WMoTaC₃ in P6̄, No. 174
functional: PBEsol
volume: 11 Å³/atom

platinum disulfide (PtS₂) in Fd3̄m, No. 227
functional: AM05
volume: 21 Å³/atom
measured: PtS2 (P-3m1): volume = 18.26 Å³/atom (diffraction)